First-principles data

| compound | symmetry | system | method | remark | result | measured |
|---|---|---|---|---|---|---|
| Li₃Pt₃SnZn | Pmm2 | - | DFT (LDA) | - | density of states within about 0.2 eV of the Fermi level 0.400 states/eV per atom | - |
| GaInAsSb | R3m | - | PBE+D3 | - | density of states within about 0.2 eV of the Fermi level 0.111 states/eV per atom | - |
| CrFeInO₄ | R3m | - | DFT-PBE | doubtful | density of states within about 0.2 eV of the Fermi level 0.646 states/eV per atom | - |
| AlCoN₂Ti₄ | P-6m2 | at 3 GPa | DFT (LDA) | - | density of states within about 0.2 eV of the Fermi level 0.726 states/eV per atom | - |
| α-NiS | P63/mmc | +2% biaxial strain in the (0001) plane | DFT (LDA) | - | density of states within about 0.2 eV of the Fermi level 0.630 states/eV per atom; mean Fermi velocity 3.738 10⁵ m/s; energy relative to the unstrained cell 8.137 meV/atom | - |
| CHfNTi | R3m | - | DFT-PBE | - | density of states within about 0.2 eV of the Fermi level 0.308 states/eV per atom; mean Fermi velocity 6.408 10⁵ m/s | - |
| AgClPSb | Pm | at 1.5 GPa | DFT-PBE | - | density of states within about 0.2 eV of the Fermi level 0.187 states/eV per atom | - |
| NiTiTl | P-62m | - | DFT (LDA) | - | density of states within about 0.2 eV of the Fermi level 0.861 states/eV per atom; spin polarisation near the Fermi level 7.49 %; largest spin moment on one atom 0.115 μB | - |
| Ge₉Pb | Imm2 | - | DFT (LDA) | - | density of states within about 0.2 eV of the Fermi level 0.061 states/eV per atom | - |
| GeNiPdSi | P4mm | -1.6% biaxial strain in the (100) plane | DFT-r2SCAN | - | density of states within about 0.2 eV of the Fermi level 0.267 states/eV per atom | - |
| ordered Hf₀.₅Zr₀.₅SeTe | - | nanosheet, +3% uniaxial strain along a shortest lattice vector | DFT-PBEsol | doubtful | density of states within about 0.2 eV of the Fermi level 0.114 states/eV per atom | - |
| OsRuB4 | Pmm2 | +2% biaxial strain in the (001) plane, other dimensions held | DFT-PBEsol | - | density of states within about 0.2 eV of the Fermi level 0.216 states/eV per atom; energy relative to the unstrained cell 15.62 meV/atom; mean in-plane stress, positive in tension 13.35 GPa | - |
| Ir₂NiPtSi₄ | Pm | - | DFT-PBEsol | - | density of states within about 0.2 eV of the Fermi level 0.195 states/eV per atom | - |
| AuCu3-type In₃Sc | Pm-3m | - | r2SCAN+rVV10 | - | density of states within about 0.2 eV of the Fermi level 0.463 states/eV per atom; shear modulus (Hill average) 27.54 GPa; Young's modulus (Hill average) 72.69 GPa; elastic constant C11 108.4 GPa; elastic constant C12 46.74 GPa; elastic constant C44 25.53 GPa | - |
| CNbSiSn | Pmm2 | - | vdW-DF-cx | - | density of states within about 0.2 eV of the Fermi level 0.620 states/eV per atom; mean Fermi velocity 3.359 10⁵ m/s | - |
| Ni₃PdSi₂ | P-3m1 | at 6 GPa | DFT-PBE | - | density of states within about 0.2 eV of the Fermi level 0.536 states/eV per atom | - |
| MnS2 | - | sheet | DFT-PBE | not the ground state | density of states within about 0.2 eV of the Fermi level 0.226 states/eV per atom; spin polarisation near the Fermi level -21.06 %; largest spin moment on one atom 2.756 μB | - |
| C₂Ge₂Si₃Ta | Cmm2 | at 5 GPa | DFT-PBEsol | - | density of states within about 0.2 eV of the Fermi level 0.316 states/eV per atom | - |
| ordered Ta₀.₂₅Nb₀.₇₅As₀.₂₅P₀.₇₅ | Pmm2 | +1.5% uniaxial strain along [100], other dimensions held | RPBE | doubtful | density of states within about 0.2 eV of the Fermi level 0.114 states/eV per atom | - |
| L12 Pt3Fe | Pm-3m | - | DFT-PBEsol | not the ground state | density of states within about 0.2 eV of the Fermi level 1.059 states/eV per atom; mean Fermi velocity 3.188 10⁵ m/s; spin polarisation near the Fermi level -35.46 %; largest spin moment on one atom 3.329 μB | ordered moment = 3.3 μB (Cu3Au type, for Fe, 0 K, saturation moment) |
| NbS₄W | P-6m2 | - | DFT (LDA) | - | density of states within about 0.2 eV of the Fermi level 0.413 states/eV per atom | - |
| FeMo | P4/mmm | - | DFT-r2SCAN | - | density of states within about 0.2 eV of the Fermi level 0.654 states/eV per atom; spin polarisation near the Fermi level -37.58 %; largest spin moment on one atom 2.803 μB | - |
| Be₂Ge₂Pb | P4/nmm | - | r2SCAN+SOC | doubtful: the k-mesh, or the interpolation on it, may be too coarse | density of states within about 0.2 eV of the Fermi level 0.203 states/eV per atom | - |
| FePtPdNi | Pmmm | +0.75% biaxial strain in the (010) plane | LAK | - | density of states within about 0.2 eV of the Fermi level 0.530 states/eV per atom; mean Fermi velocity 4.322 10⁵ m/s; spin polarisation near the Fermi level -61.09 %; largest spin moment on one atom 3.480 μB | - |
| CoNb | P-6m2 | - | DFT (LDA) | - | density of states within about 0.2 eV of the Fermi level 1.436 states/eV per atom; mean Fermi velocity 3.127 10⁵ m/s; spin polarisation near the Fermi level -2.26 %; largest spin moment on one atom 0.389 μB | - |
| Al₂CoRu | I4/mmm | - | MS2 | - | density of states within about 0.2 eV of the Fermi level 0.305 states/eV per atom | - |
| AlB2-type NbB2 | P6/mmm | - | DFT-PBEsol | - | density of states within about 0.2 eV of the Fermi level 0.332 states/eV per atom; mean Fermi velocity 8.304 10⁵ m/s | - |
| Al₂CGeMg | P3m1 | - | WC | - | density of states within about 0.2 eV of the Fermi level 0.204 states/eV per atom | - |
| ScCu2 | I4/mmm | - | DFT-PBEsol | - | density of states within about 0.2 eV of the Fermi level 0.385 states/eV per atom; mean Fermi velocity 5.022 10⁵ m/s; melting point 1099 K | melting point = 1263 K |
| titanium nitride | Fm-3m | on the lattice of ScN | DFT (LDA) | - | density of states within about 0.2 eV of the Fermi level 0.500 states/eV per atom; mean Fermi velocity 6.151 10⁵ m/s; largest spin moment on one atom 0.000 μB | - |
| CoFe₂Pd | P3m1 | - | DFT-PBEsol | - | density of states within about 0.2 eV of the Fermi level 1.099 states/eV per atom; mean Fermi velocity 2.353 10⁵ m/s; spin polarisation near the Fermi level -66.11 %; largest spin moment on one atom 2.692 μB | - |
| Ti2Mo2CN | Cmmm | - | DFT-PBE | - | density of states within about 0.2 eV of the Fermi level 0.709 states/eV per atom | - |